Simulation summary

Within r2SCAN+rVV10, BiCa4NSb [I4mm] is found to have a V/N of 26.2 Å³/atom.
P3TmZn3 [P63/mmc] was studied in r2SCAN meta-GGA, where its V/N equals 19.0 Å³/atom.
Within r2SCAN+rVV10, Cl6Cs2Pu [P-3m1] is found to have a V/N of 31.4 Å³/atom. When Cl6Cs2Pu (P-3m1) is measured, the volume is 32.26 Å³/atom (diffraction).
As6Ca3UY2 [C2/m] was studied in r2SCAN+rVV10, where its V/N equals 25.1 Å³/atom.
Within r2SCAN+rVV10, C7H6N4S3 [P21] is found to have a V/N of 11.2 Å³/atom. As measured, C7H6N4S3 (P21) has a volume of 11.49 Å³/atom (100 K, diffraction).
Tl2NdSmSe4 [P2/m] was studied in r2SCAN+rVV10, where its V/N equals 30.0 Å³/atom.
Within r2SCAN+U+rVV10, CrSn3Br2Cl6 [C2/m] is found to have a V/N of 29.0 Å³/atom.
Within r2SCAN meta-GGA, Al2Ti3 [R-3m] is found to have a V/N of 16.5 Å³/atom.